rhombohedral At2 Cd1 [R-3m], ultrathin sheet, 4-layer stack / DFT (LDA) / electron band mass: 0.12 m_e
Cd6Zn3HgSe2Te8 [Pm] / AK13 / electron band mass: 0.17 m_e
monoclinic Hg1 I2 Pb2 S2 [C2/m] / DFT-r2SCAN / electron band mass: 0.39 m_e
rhombohedral zinc telluride (ZnTe) [R-3m] / HISS (remark: doubtful) / electron band mass: 0.18 m_e [lab value: ZnTe (F-43m): electron mass = 0.13 m_e]
Cd3MgS3Se [Pmm2] / DFT-PBEsol / electron band mass: 0.14 m_e
monoclinic Mg1 Sn5 Te6 [C2/m] / DFT-r2SCAN / electron band mass: 0.22 m_e
RhAsP [P21/c] / WC (remark: doubtful) / electron band mass: 0.42 m_e
monoclinic Al1 Ga1 P1 Sb1 [Cm] / DFT-r2SCAN / electron band mass: 0.23 m_e
monoclinic Ga1 In1 S2 [C2/m] / DFT (LDA) / electron band mass: 0.16 m_e
hexagonal zirconium diselenide (ZrSe2) [P63mc], ultrathin sheet, 2-layer stack / rev-vdW-DF2 / electron band mass: 0.35 m_e
La2GeI2 [R-3m], sheet, 2 layers / r2SCAN+D3(BJ)-ATM / electron band mass: 0.31 m_e
YAsS4 [P-1] / DFT (LDA) / electron band mass: 0.79 m_e
monoclinic Ga4 S1 Se2 Te1 [P2/m] / rev-vdW-DF2 / electron band mass: 0.11 m_e
orthorhombic I1 S1 Y1 [Pmmn] / r2SCAN+D3(BJ)-ATM+SOC (remark: doubtful) / electron band mass: 0.74 m_e
triclinic Ag1 Au1 Cd1 O4 [P-1] / DFT-PBEsol (remark: doubtful) / electron band mass: 1.24 m_e
rhombohedral Cd4 Mg1 S3 Se2 [R3m] / DFT-PBEsol / electron band mass: 0.11 m_e
MgZnGeO4 [Cm] / WC / electron band mass: 0.28 m_e
tetragonal Cd1 Hg1 Mg2 Se4 [I-4] / DFT-PBEsol / electron band mass: 0.12 m_e
SrSiO3 [Pna21] / r2SCAN+D3(BJ)-ATM / electron band mass: 0.51 m_e
trigonal Ba1 Bi2 O6 [P-31m] / r2SCAN+rVV10 / electron band mass: 0.45 m_e
monoclinic arsenic trioxide (As2O3) [C2], ultrathin sheet, 2-layer stack / DFT (LDA) / electron band mass: 1.98 m_e
InGa3Al2N6 [C2] / DFT-r2SCAN / electron band mass: 0.21 m_e
PdP2S6 [C2], sheet, 1 layer / DFT (LDA) / electron band mass: 0.84 m_e
monoclinic Al3 Bi1 O6 [C2] / DFT-PBEsol / electron band mass: 0.65 m_e
monoclinic F4 O1 V2 [C2/c] / r2SCAN+rVV10 (remark: doubtful) / electron band mass: 4.55 m_e
monoclinic Ba5 Bi2 O2 [C2/m] / DFT-r2SCAN / electron band mass: 0.75 m_e
monoclinic Ga5 In1 S2 Te4 [Cm], ultrathin sheet, 2-layer stack / HSE06+D3(BJ) / electron band mass: 0.31 m_e
triclinic B2 Ba2 Ca1 S4 Se2 [P-1] / DFT-r2SCAN / electron band mass: 0.81 m_e
In2Al2PAs3 [P-4m2] / DFT-PBEsol / electron band mass: 0.06 m_e
trigonal As6 Cd6 Ra1 Sr2 [P-31m] / DFT-r2SCAN / electron band mass: 0.06 m_e
trigonal Br2 Cl1 Cs3 [P-3m1] / DFT-PBEsol / electron band mass: 0.38 m_e
monoclinic Br1 H1 Na2 O1 [P21/m] / HISS+SOC / electron band mass: 0.39 m_e